[r²SCAN] Se3 Te2 Zn5 [Imm2] (remark: without LO-TO splitting): highest zone-center phonon frequency = 224 cm-1
[rVV10] Mo1 S3 Se1 Ti1 [P3m1], [11-20] axis strained uniaxially by +0.75% (remark: without LO-TO splitting): highest zone-center phonon frequency = 395 cm-1
[CHGNet 0.3.0 (machine-learned potential)] SrRh2As2 [I4/mmm], +2.4% uniaxial strain along [001] (remark: without LO-TO splitting): highest zone-center phonon frequency = 209 cm-1
[MACE-MPA-0 (machine-learned potential)] Ca1 O6 Sn1 Y2 [R3], biaxially strained by +4.5% in the (10-10) plane (remark: without LO-TO splitting): highest zone-center phonon frequency = 538 cm-1
[PBEsol] 4H-zinc monosulfide [P63mc], [11-20] axis strained uniaxially by -1.2% (remark: without LO-TO splitting): highest zone-center phonon frequency = 339 cm-1; vs expt.: unstrained ZnS (F-43m): highest zone-centre phonon 278 cm⁻¹ (at 16 K, by Raman scattering)
[r²SCAN] Cu5 Mg1 [Cmmm], same cell size and shape as MgNi5 (remark: without LO-TO splitting): highest zone-center phonon frequency = 365 cm-1
[r²SCAN] Co2N [Pnnm], +3.6% shear strain between [001] and [100] (remark: without LO-TO splitting): highest zone-center phonon frequency = 620 cm-1
[MACE-MPA-0 (machine-learned potential)] Bi1 Ga1 O2 S1 [P4mm] (remark: without LO-TO splitting): highest zone-center phonon frequency = 489 cm-1
[vdW-DF] Na3H2F [I4/mmm] (remark: without LO-TO splitting): highest zone-center phonon frequency = 904 cm-1
[rev-vdW-DF2] 1T-tantalum(IV) selenide, [11-20] axis strained uniaxially by -1.6% (remark: without LO-TO splitting): highest zone-center phonon frequency = 262 cm-1
[PET-MAD-S 1.6 (machine-learned potential)] Nb1 Ti1 Zn2 [P4/mmm] (remark: without LO-TO splitting): highest zone-center phonon frequency = 293 cm-1
[HSE06] Al2 Ga1 In1 P2 Sb2 [P2], biaxially strained by -1.2% in the (001) plane (remark: without LO-TO splitting): highest zone-center phonon frequency = 390 cm-1